DFT results

With DFT (PBEsol), we obtain for the (001) face of tetragonal gamma-lithium aluminum oxide (9.4 Å film) an electron affinity χ of 2.5 eV.
With DFT (PBEsol), we obtain for the (11-20) face of Al2NP (space group R-3m, rhombohedral) (4.7 Å film) an electron work function of 4.8 eV.
With DFT (PBE), we obtain for Al3As3In3P2Sb (space group P31m, trigonal) a calculated bandgap energy of 0.8 eV.
Calculations on Y2Sc3AlN6 (space group C2/m) with r2SCAN meta-GGA yield a hole effective mass m_h* harmonically averaged over directions of 0.406 m_0, an arithmetic mean of the Voigt and Reuss shear moduli of 131.5 GPa and a Young's modulus E in the Hill approximation of 322.5 GPa.
With DFT-LDA, we obtain for a nitrogen-for-carbon substitution in CMoSiW (space group Pmm2, orthorhombic) (under +0.5% of biaxial strain in the (100) plane (on the ordered crystal's own axes), 25% N) an average DOS within approximately ±0.4 eV of the Fermi level of 0.449 states/eV per atom.
Calculations on a sheet of ZrTiS2Se2 (space group Pm) (1 layer) with DFT (PBE) yield an electron work function of 5.4 eV.
Calculations on bcc Fe (space group Im-3m) with DFT (PBEsol) yield an average DOS within approximately ±0.4 eV of the Fermi level of 0.935 states/eV per atom, a spin polarisation in the vicinity of the Fermi level of 35.52 %, an arithmetic mean of the Voigt and Reuss shear moduli of 106.7 GPa, a Young's modulus E in the Hill approximation of 276.6 GPa, a C11 of 331.6 GPa and a C12 of 173.1 GPa. In the lab, it shows a shear modulus of 81.6 GPa (293 K), a Young's modulus of 212 GPa (polycrystal, 293 K, flexural resonance), a C11 of 243.1 GPa (bcc) and a C12 of 135.44 GPa (α, single crystal, 300 K, adiabatic).
With DFT (PBEsol), we obtain for ordered LaAl0.5Ga0.5O3 (space group R-3, rhombohedral) (remark: doubtful: the cell and its end members may not have kept one structure) a formation energy referenced to the R-3c phases of LaGaO3 and LaAlO3 of 3.876 meV atom⁻¹.
Calculations on Cu2HfIn2O8Sn (space group Imm2, orthorhombic) with DFT-LDA (remark: doubtful: the cell and its end members may not have kept one structure) yield a formation energy referenced to the Imma phases of CuInSnO4 and CuInHfO4 of 62.25 meV atom⁻¹.
Calculations on the (10-10) face of Ca2F6Sr (space group P-3m1, trigonal) (13.6 Å film) with HSE06@PBE yield an electron affinity χ of 1.2 eV.
With DFT-LDA, we obtain for the (010) surface of Ag3O4 (space group P21/c) (13.8 Å film) (remark: doubtful: it includes the strain energy of another functional's geometry) a specific surface energy of 1.3 J/m2.
With PBE+D3(BJ), we obtain for a sheet of MoNbS4 (space group Cm, monoclinic) (1 layer) an average DOS within approximately ±0.2 eV of the Fermi level of 0.490 states/eV per atom.
With DFT (PBE), we obtain for a sheet of ordered Al0.5Ga0.5Se an average distance from each atom to its closest neighbor of 2.466 Å, a separation of the outermost nuclei along the surface normal of 4.867 Å, a lattice parameter along the a axis of 6.582 Å, an average distance between Ga and its 4 nearest neighbours of 2.529 Å and an average distance between Al and its 4 nearest neighbours of 2.468 Å.
Calculations on an antimony-for-silicon substitution (next to 4 Ni, 1 Pd, 1 Pt and 4 Si) in NiPd2PtSi4 (space group P4mm, tetragonal) (under -2.4% of biaxial strain in the (001) plane, 6.25% Sb) with DFT (PBEsol) yield an average DOS within approximately ±0.4 eV of the Fermi level of 0.314 states/eV per atom.
Calculations on the (010) face of Al6CoIr5 (space group Cmmm, orthorhombic) (19.1 Å film) with DFT (PBE) yield an average DOS within approximately ±0.2 eV of the Fermi level of 0.274 states/eV per atom, a spin polarisation in the vicinity of the Fermi level of 4.57 % and a maximum spin magnetic moment on a single atom of 0.454 Bohr magnetons.
With DFT-LDA, we obtain for a sheet of ordered GeS0.5Se0.5 (space group Pmc2_1, orthorhombic) (2 layers) a calculated smallest direct gap of 1.182 eV. When bulk GeS0.5Se0.5 (alloy, Pnma) is measured, the smallest direct gap is 1.38 eV (polarised absorption and photoreflectance).
Calculations on an antimony-for-molybdenum substitution in MoO4Ta (space group P-6m2, hexagonal) (1 in 4) with DFT (PBE) (remark: doubtful) yield an average DOS within approximately ±0.4 eV of the Fermi level of 0.455 states/eV per atom.
Calculations on the (11-20) face of Cl2CuNa (space group P3m1, trigonal) (4.1 Å film) with r²SCAN+D3(BJ) yield an electron affinity χ of 2.0 eV.
Calculations on the (11-20) face of ordered InP0.4As0.6 (space group R3m, rhombohedral) (8.6 Å film) with PET-MAD-S 1.6+D3(BJ) (machine-learned potential) yield a specific surface energy of 0.7 J/m2.
With DFT (PBEsol), we obtain for a sheet of B2CTe (space group R3m, rhombohedral) (1 layer) an average DOS within approximately ±0.2 eV of the Fermi level of 0.397 states/eV per atom.
With optB88-vdW, we obtain for Ni substituting for Cu in SrCuP (space group P63/mmc) (25% Ni) an average DOS within approximately ±0.4 eV of the Fermi level of 0.253 states/eV per atom.
With revPBE, we obtain for a sheet of ordered TiNCl0.5Br0.5 (space group R3m, rhombohedral) (1 layer) (remark: doubtful) an ionisation energy of 5.9 eV.
With r2SCAN meta-GGA, we obtain for the (001) face of Ge2O6Sn (space group C2/c, monoclinic) (7.9 Å film) an ionisation energy of 7.5 eV.
With PET-OMat-S (machine-learned potential), we obtain for the (11-20) face of C3Ge3Si2 (space group P3m1, trigonal) (6.6 Å film) a specific surface energy of 0.9 J/m2.
With DFT (PBEsol), we obtain for the (010) surface of WMoGeSi3 (space group Amm2) (6.9 Å film) (remark: doubtful) an average DOS within approximately ±0.2 eV of the Fermi level of 0.677 states/eV per atom.
Calculations on a (110) film of HfRu (about 9 Å thick) with DFT-LDA yield an average DOS within approximately ±0.2 eV of the Fermi level of 0.588 states/eV per atom.
With DFT (PBEsol), we obtain for the (0001) face of hexagonal molybdenum disilicide (8.8 Å film) a specific surface energy of 2.3 J/m2.
Calculations on the (10-10) face of wurtzite gallium(III) phosphide (space group P6_3mc, hexagonal) (6.6 Å film) with PBE+D3 yield an electron affinity χ of 3.6 eV. Experimentally, GaP (F-43m) has an electron affinity of 3.8 eV.
Calculations on B substituting for Si (3-fold site) in SiC (space group C2/m) (1 in 36) with AM05 yield a calculated HOMO-LUMO energy gap ΔE_HL of 0.000 eV.
With PBEsol+D3(BJ), we obtain for a selenium-for-chlorine substitution in α-magnesium dichloride (under +2% of biaxial strain in the (0001) plane, 6.25% Se) a net μ_spin per cell of 1 Bohr magnetons and a maximum spin magnetic moment on a single atom of 0.683 Bohr magnetons.
With rSCAN, we obtain for a (100) film of GeSbTi (about 7 Å thick) an electron work function of 4.3 eV.
Calculations on a tin-for-aluminum substitution in fluorite-type Al2Cu (1 in 16) with SCAN (remark: doubtful: it includes the strain energy of another functional's geometry) yield a substitution energy of 0.6 eV.